Calculated properties

formula  symmetry  case  expt.  method  result
Eu5ZrSn4O15  R-3m  -  -  PBE+U  unit-cell parameter a 5.828 angstrom; c lattice constant 35.70 angstrom
cubic perovskite potassium tantalate  -  -  a = 3.989 Å (single crystal), density = 7.015 g/cm³ (cubic, single crystal)  GGA-PBE  unit-cell parameter a 4.029 angstrom; ρ 6.808 g/cc; mean nearest-neighbor separation 2.181 angstrom; shortest Ta–neighbor distance in the first coordination shell 2.014 angstrom; longest Ta bond length in the first coordination shell 2.014 angstrom
RbO  No. 71  -  a = 4.201 Å (experimental cell quoted from Crystal Structures 1, on the paper's own axes), density = 3.8 g/cm³ (orthorhombic, 298 K)  GGA-PBE  unit-cell parameter a 4.264 angstrom; b lattice parameter 6.064 angstrom; c lattice constant 7.192 angstrom; ρ 3.624 g/cc; mean nearest-neighbor separation 2.190 angstrom
L12 TiZn3  Pm-3m  -  a = 3.94 Å (L1_2)  GGA-PBEsol  unit-cell parameter a 3.854 angstrom; ρ 7.078 g/cc; mean nearest-neighbor separation 2.725 angstrom; shortest Zn–neighbor distance in the first coordination shell 2.725 angstrom; longest Zn bond length in the first coordination shell 2.725 angstrom
Mn4Er7C9  No. 12  -  -  GGA-PBE  unit-cell parameter a 11.21 angstrom; b lattice parameter 4.951 angstrom; c lattice constant 11.21 angstrom; angle between the a and c axes of the conventional cell 110.1 degrees
B2 ruthenium monosilicide  -  -  a = 2.909 Å (CsCl type), density = 8.5 g/cm³ (β, B2)  GGA-PBEsol  unit-cell parameter a 2.915 angstrom; ρ 8.663 g/cc; mean nearest-neighbor separation 2.524 angstrom; shortest Si–neighbor distance in the first coordination shell 2.524 angstrom; longest Si bond length in the first coordination shell 2.524 angstrom
ordered W0.5Mo0.5PBr  No. 187  under 4 GPa pressure  -  PBE+D3(BJ)  unit-cell parameter a 3.149 angstrom; c lattice constant 11.95 angstrom; ρ 8.112 g/cc; mean nearest-neighbor separation 2.522 angstrom; shortest Br–neighbor distance in the first coordination shell 2.611 angstrom; longest Br bond length in the first coordination shell 2.611 angstrom
Ni4GeSi3  R3  -2.4% biaxial strain in the (0001) plane  -  r²SCAN  unit-cell parameter a 6.208 angstrom; c lattice constant 8.114 angstrom; ρ 7.205 g/cc; mean nearest-neighbor separation 2.331 angstrom; shortest Ge–neighbor distance in the first coordination shell 2.422 angstrom; longest Ge bond length in the first coordination shell 2.456 angstrom
ordered Sc0.5Al0.5N  No. 156  -  -  GGA-PBE  unit-cell parameter a 3.340 angstrom; c lattice constant 5.196 angstrom; ρ 3.306 g/cc; mean nearest-neighbor separation 1.952 angstrom
AlGa2In3N6  No. 156  under uniaxial strain of +3% in the [11-20] direction  -  GGA-PBEsol  unit-cell parameter a 3.342 angstrom; c lattice constant 16.31 angstrom; ρ 6.140 g/cc; mean nearest-neighbor separation 2.007 angstrom; shortest Ga–neighbor distance in the first coordination shell 1.930 angstrom; longest Ga bond length in the first coordination shell 2.044 angstrom
niobium carbide  No. 187  -  NbC (cubic, Fm-3m): density = 7.82 g/cm³ (theoretical (fully dense))  GGA-PBE  unit-cell parameter a 3.056 angstrom; c lattice constant 2.879 angstrom; ρ 7.483 g/cc; mean nearest-neighbor separation 2.277 angstrom
ordered Sn0.5Si0.5O2  No. 4  -  -  GGA-PBE  unit-cell parameter a 5.294 angstrom; b lattice parameter 4.873 angstrom; c lattice constant 7.738 angstrom; ρ 3.506 g/cc; mean nearest-neighbor separation 1.745 angstrom; angle between the a and c axes of the conventional cell 90.05 degrees
ordered PdTe0.5Se0.5S  No. 7  -  -  r²SCAN  unit-cell parameter a 5.716 angstrom; b lattice parameter 5.851 angstrom; c lattice constant 8.298 angstrom; ρ 5.789 g/cc; mean nearest-neighbor separation 2.337 angstrom; angle between the a and c axes of the conventional cell 92.04 degrees
wurtzite magnesium telluride  -  (0001) plane strained biaxially by -1.2%  unstrained MgTe (wurtzite, P63mc): a = 4.52, c = 7.33 Å, density = 3.85 g/cm³  GGA-PBEsol  unit-cell parameter a 4.507 angstrom; c lattice constant 7.497 angstrom; ρ 3.825 g/cc; mean nearest-neighbor separation 2.773 angstrom; shortest Mg–neighbor distance in the first coordination shell 2.773 angstrom; longest Mg bond length in the first coordination shell 2.789 angstrom
Al2GaSb3  No. 119  under uniaxial strain of +0.5% in the [001] direction  -  GGA-PBEsol  unit-cell parameter a 4.348 angstrom; c lattice constant 18.50 angstrom; ρ 4.644 g/cc; mean nearest-neighbor separation 2.663 angstrom; shortest Al–neighbor distance in the first coordination shell 2.668 angstrom; longest Al bond length in the first coordination shell 2.671 angstrom
NiPt2Fe  No. 123  (110) plane strained biaxially by +2%  unstrained NiPt2Fe (ferronickelplatinum, P4/mmm): a = 3.871, c = 3.635 Å, density = 15.39 g/cm³  GGA-PBEsol  unit-cell parameter a 3.823 angstrom; c lattice constant 3.705 angstrom; ρ 15.48 g/cc; mean nearest-neighbor separation 2.658 angstrom; shortest Pt–neighbor distance in the first coordination shell 2.658 angstrom; longest Pt bond length in the first coordination shell 2.748 angstrom
Cd6S5Te  P3m1  -1.5% biaxial strain in the (0001) plane  -  GGA-PBEsol  unit-cell parameter a 4.131 angstrom; c lattice constant 20.94 angstrom; ρ 5.165 g/cc; mean nearest-neighbor separation 2.536 angstrom; shortest Cd–neighbor distance in the first coordination shell 2.491 angstrom; longest Cd bond length in the first coordination shell 2.803 angstrom
Al2In5PAs6  No. 44  (001) plane strained biaxially by -1.5%  -  GGA-PBEsol  unit-cell parameter a 4.140 angstrom; b lattice parameter 4.140 angstrom; c lattice constant 42.20 angstrom; ρ 5.088 g/cc; mean nearest-neighbor separation 2.546 angstrom; shortest P–neighbor distance in the first coordination shell 2.544 angstrom
TiZrPbSrO6  No. 25  -  -  GGA-PBE  unit-cell parameter a 5.681 angstrom; b lattice parameter 5.705 angstrom; c lattice constant 4.288 angstrom; ρ 6.333 g/cc; mean nearest-neighbor separation 2.068 angstrom; shortest Zr–neighbor distance in the first coordination shell 2.010 angstrom
ordered LiAlSi0.5Ge1.5O6  No. 1  under uniaxial strain of +0.8% in the [100] direction  -  GGA-PBE  unit-cell parameter a 5.480 angstrom; b lattice parameter 6.510 angstrom; c lattice constant 6.566 angstrom; ρ 3.881 g/cc; mean nearest-neighbor separation 1.765 angstrom; shortest Ge–neighbor distance in the first coordination shell 1.714 angstrom
TiFeLiO4  No. 5  -  -  GGA-PBE  unit-cell parameter a 5.516 angstrom; b lattice parameter 9.508 angstrom; c lattice constant 3.841 angstrom; ρ 4.011 g/cc; mean nearest-neighbor separation 1.968 angstrom; angle between the a and c axes of the conventional cell 134.1 degrees
Ta2Ba2O7  No. 74  (010) plane strained biaxially by +2.25%  -  r²SCAN  unit-cell parameter a 7.825 angstrom; b lattice parameter 10.49 angstrom; c lattice constant 8.161 angstrom; ρ 7.421 g/cc; mean nearest-neighbor separation 2.097 angstrom; shortest Ta–neighbor distance in the first coordination shell 1.947 angstrom
ordered PtGe0.25Si0.75  No. 26  under uniaxial strain of -1% in the [010] direction  -  r²SCAN  unit-cell parameter a 3.640 angstrom; b lattice parameter 11.92 angstrom; c lattice constant 5.680 angstrom; ρ 12.63 g/cc; mean nearest-neighbor separation 2.427 angstrom; shortest Ge–neighbor distance in the first coordination shell 2.486 angstrom
ε-niobium nitride  No. 194  P63/mmc (form 1) before relaxation  a = 2.96, c = 11.27 Å (hexagonal epsilon); NbN (phase not stated): density = 8.26 g/cm³ (pycnometry)  r²SCAN  unit-cell parameter a 2.980 angstrom; c lattice constant 11.25 angstrom; ρ 8.206 g/cc; mean nearest-neighbor separation 2.213 angstrom; smallest separation between any niobium atom and another atom 2.203 angstrom